Computed values

We ran BLYP on LuSe₈V₂Y (I4̄) (-0.75% biaxial strain in the (001) plane) and found that its calculated band gap Eg is 0.2 eV.

When Ca₂LaMg₃ (P4/mmm) is calculated with DFT-HSE06, the calculated band gap Eg is 0.0 eV.

When C₄SiTi₂V (P3m1) (-1.5% uniaxial strain along [11-20]) is calculated with DFT-r2SCAN, the calculated band gap Eg is 0.0 eV.

When AgInTaZn (P4mm) (on the lattice of ZrAgZnIn) is calculated with DFT (LDA), the calculated band gap Eg is 0.0 eV.

When BaTeSe2 (P4mm) (-2% biaxial strain in the (001) plane) is calculated with LAK, the calculated band gap Eg is 0.0 eV.

We ran DFT-HSE06 on Na₂Pb₂Se₃ (C2/m) and found that its calculated band gap Eg is 1.8 eV.

When GaRhSr (P4/nmm) (+0.75% biaxial strain in the (001) plane) is calculated with DFT-r2SCAN, the calculated band gap Eg is 0.0 eV.

When C₃Ta₂V₂ (R3m) is calculated with PBEsol+DMFT, the calculated band gap Eg is 0.0 eV.

We ran DFT-r2SCAN on cubic LiO₂Rh and found that its calculated band gap Eg is 1.8 eV.

We ran WC on Cd₂Se₂TeZn (Imm2) and found that its calculated band gap Eg is 0.3 eV.

We ran evGW0@r2SCAN on CaOTeZn (P6₃mc) and found that its calculated band gap Eg is 3.0 eV.

We ran DFT-PBEsol on Au₄V (I4/mmm) (-3% biaxial strain in the (001) plane) and found that its calculated band gap Eg is 0.0 eV.

We ran TASK on C₃GeSi₃Sn (Cm) (+0.5% biaxial strain in the (010) plane) and found that its calculated band gap Eg is 0.4 eV.

When Mg₂O₄Sn (Pbam) is calculated with DFT-HSE06, the calculated band gap Eg is 4.7 eV.

When wurtzite CSi (+1.5% biaxial strain in the (11-20) plane) is calculated with WC, the calculated band gap Eg is 2.1 eV. In experiments on unstrained CSi (2H, P63mc), the band gap is 3.3 eV (indirect).

When BeHg₃S₂Te₂ (R3m) is calculated with DFT-HSE06, the calculated band gap Eg is 0.0 eV.

We ran DFT (LDA) on ScZrTi2As2 (I4mm) (on the lattice of ScZrTi2Sb2) and found that its calculated band gap Eg is 0.0 eV.

When 1T-TaSe2 (P-3m1) is calculated with LDA (VWN), the calculated band gap Eg is 0.0 eV. When TaSe2 (P63/mmc) is measured, the band gap is 0 eV (a metal, no gap).

We ran DFT-HSE06 on ZnMnF6 (R-3) and found that its calculated band gap Eg is 4.9 eV.

We ran OFR2 on CsCl-type RuV (+4.5% uniaxial strain along [111]) and found that its calculated band gap Eg is 0.0 eV. In experiments on unstrained RuV (CsCl type, Pm-3m), the band gap is 0 eV (a metal, no gap).

When AsB₄P₃ (P4̄3m) is calculated with GLLB-SC, the calculated band gap Eg is 1.8 eV.

We ran DFT-r2SCAN on Ag8SF6 (R-3) (+1.5% biaxial strain in the (10-10) plane, other dimensions held) and found that its calculated band gap Eg is 0.3 eV.

We ran PBEsol0 on Ag₂GaS₄Sc (I4̄) and found that its calculated band gap Eg is 3.6 eV.

When Ru₃V₂Zn (P4/mmm) (-2.4% uniaxial strain along [001]) is calculated with DFT-HSE06, the calculated band gap Eg is 0.0 eV.

When CHf₂N₄ (P3̄m1) is calculated with DFT-PBEsol, the calculated band gap Eg is 2.5 eV.

When Ga5Al2NAs6 (R3m) is calculated with DFT-HSE06, the calculated band gap Eg is 0.0 eV.

We ran r2SCAN50+SOC on Li₇O₆Ta (R3) (+1.2% uniaxial strain along [0001]) and found that its calculated band gap Eg is 9.5 eV.

We ran evGW0@r2SCAN on AlH₂Na (Cmcm) and found that its calculated band gap Eg is 2.0 eV.

We ran B3LYP on stannite CuInMn₂Se₄ and found that its calculated band gap Eg is 2.1 eV.

When O₄Sr₃Zn (Cmmm) is calculated with DFT-HSE06, the calculated band gap Eg is 3.5 eV.

When CuLa₂Zn (Amm2) is calculated with DFT-HSE06, the calculated band gap Eg is 0.0 eV.

We ran DFT-PBEsol on CaLaNiCu (Amm2) (-4.5% uniaxial strain along [001], other dimensions held) and found that its calculated band gap Eg is 0.0 eV.